- cubic HfAu2Ga [Fm-3m]: LDA V/N 17.0 Å³/atom
- cubic ZnO [F-43m], (001)-plane biaxial strain: -2%: PBEsol V/N 11.7 Å³/atom; vs expt.: unstrained ZnO (P63mc): volume = 11.90 Å³/atom (293 K, diffraction)
- orthorhombic ordered In0.5Al0.5P0.5As0.5 [Pmm2], (001)-plane biaxial strain: -0.5%: PBEsol V/N 23.9 Å³/atom
- zinc-blende ZnS, uniaxial strain ∥ [111]: +1.5%: PBE V/N 20.4 Å³/atom; vs expt.: unstrained ZnS (F-43m): volume = 19.78 Å³/atom (diffraction)
- cubic Na4H3Cl [Pm-3m]: PBEsol V/N 17.2 Å³/atom
- B1 LuS, (001)-plane biaxial strain: -0.75%: WC V/N 18.6 Å³/atom; vs expt.: unstrained LuS (Fm-3m): volume = 19.21 Å³/atom (diffraction)
- MgZnO2 [P-4m2], -2% biaxial strain in the (100) plane: SCAN V/N 11.5 Å³/atom
- chalcopyrite CuInS2: PBEsol V/N 20.8 Å³/atom; vs expt.: volume = 21.22 Å³/atom (diffraction)
- LuTlSe2 [R-3m]: PBEsol V/N 26.7 Å³/atom
- SrAl2Si2 [P-3m1]: PET-OMAD-S (machine-learned potential) V/N 22.1 Å³/atom
- hexagonal Al3BN4 [P6_3mc]: PET-OMat-S (machine-learned potential) V/N 9.4 Å³/atom
- zinc-blende GaP [F-43m]: PET-MAD-S 1.6 (machine-learned potential) V/N 20.2 Å³/atom; vs expt.: volume = 20.24 Å³/atom (diffraction)